Task: estimate the GW (G0W0@HSE06) result for O5SSeTl2 (space group P1) (lattice parameters set to Cs2SeSO5 values).
Answer: calculated band gap 6.03 eV

Q: What does BLYP give for Li2MgCdAs2 (space group P-4m2) (on the lattice of Li2MgCdP2)?
A: The calculated band gap is 1.33 eV.

Task: estimate the HSE06 hybrid DFT result for AlEuSr2 (space group P4mm).
Answer: calculated band gap 0.00 eV

Task: estimate the DFT-LDA result for chalcopyrite magnesium silicon arsenide.
Answer: calculated band gap 1.14 eV
When it is measured, the band gap is 1.83 eV.

Q: What does DFT (PBEsol) give for PbSnTe4Zn2 (space group C2/m)?
A: The calculated band gap is 0.00 eV.

Q: What does LAK give for hafnium digermanide (space group Fddd) (lattice parameters set to TiGe2 values)?
A: The calculated band gap is 0.00 eV.
Experiment gives unstrained HfGe2 (Cmcm) a band gap of 0 eV (a metal, no gap).

Task: estimate the DFT-LDA result for GaLiO4Zn2 (space group I-42m).
Answer: calculated band gap 1.91 eV

Q: What does HSE06 hybrid DFT give for Cu2SrTe2 (space group I4/mmm) (+2.4% strain along [100], no Poisson relaxation)?
A: The calculated band gap is 1.13 eV.

Task: estimate the HSE06+D3(BJ) result for β-V2O5 (space group P21/m) (-1.2% uniaxial strain along [100]).
Answer: calculated band gap 3.02 eV
Experimentally, unstrained V2O5 (Pmmn) has a band gap of 2.2 eV.

Task: estimate the HSE06 hybrid DFT result for HfNb2VC4 (space group I4/mmm).
Answer: calculated band gap 0.00 eV

Task: estimate the GW (G0W0@PBE) result for rock-salt hafnium carbide (space group Fm-3m) ((111)-plane biaxial strain: +3%, cell clamped out of plane).
Answer: calculated band gap 0.00 eV

Task: estimate the optB86b-vdW result for NbO4Sb (space group Cmc21).
Answer: calculated band gap 2.11 eV
In experiments on NbO4Sb (Pna21), the band gap is 3.12 eV (powder).

Task: estimate the DFT (PBEsol) result for AuBrS2 (space group C2221).
Answer: calculated band gap 1.01 eV

Task: estimate the HSE06 hybrid DFT result for Heusler Co2MnGa (space group Fm-3m) (+2% biaxial strain in the (111) plane).
Answer: calculated band gap 0.00 eV
In the lab, unstrained Co2MnGa (Fm-3m) shows a band gap of 0 eV (a metal, no gap).

Q: What does HSE06 hybrid DFT give for GaInS2 (space group R3m)?
A: The calculated band gap is 1.23 eV.

Task: estimate the optB86b-vdW result for MgSe5Sn2Zn2 (space group R3m).
Answer: calculated band gap 0.00 eV